DFT results

Within DFT (PBEsol), Ti₂TaMoAl₁₂ (P4/mmm, #123) (+1.5% shear strain between [110] and [001]) is found to have a computed bandgap energy of 0.0 eV. GaFeO3 (R32) was studied in DFT (PBE) (remark: not the ground state), where its atomic volume equals 10 Å³ per atom. Within r2SCAN meta-GGA, Nb₃Mo₃Al₂ (Pmm2, #25) (+1.6% uniaxial strain along [100], other dimensions held) is found to have a mean NN distance of 2.598 Å, a d_min(Al–first shell) of 2.815 Å and a longest Al–neighbour distance in the first coordination sphere of 2.873 Å. Within DFT (PBEsol), HfGe3O8 (Immm) is found to have an electron effective mass m* of 0.26 m_e. KF (Fm-3m) was studied in DFT (PBE), where its atomic volume equals 20 Å³ per atom. In the lab, it shows a volume of 19.11 Å³/atom (diffraction). Within EAM (force field), TiTa (R-3m, #166) is found to have a ΔE (vs. P3m1 phase) of 31.71 meV/atom. zinc-blende NbN (F-43m) was studied in DFT (PBE), where its crystallographic density Dx equals 6.565 g/cm^3, its mean NN distance equals 2.063 Å, its a-axis length equals 4.765 Å and its minimum distance from Nb to any other atom equals 2.063 Å. Experimentally, NbN (cubic, Fm-3m) has a density of 8.47 g/cm³ (298 K). A sheet of PdNb2S6 (-2% biaxial strain in its plane) was studied in MACE-MPA-0 (machine-learned potential), where its E(ε) − E(0) equals 10.52 meV/atom and its avg. in-plane σ2D (tension > 0) equals -2.533 N/m.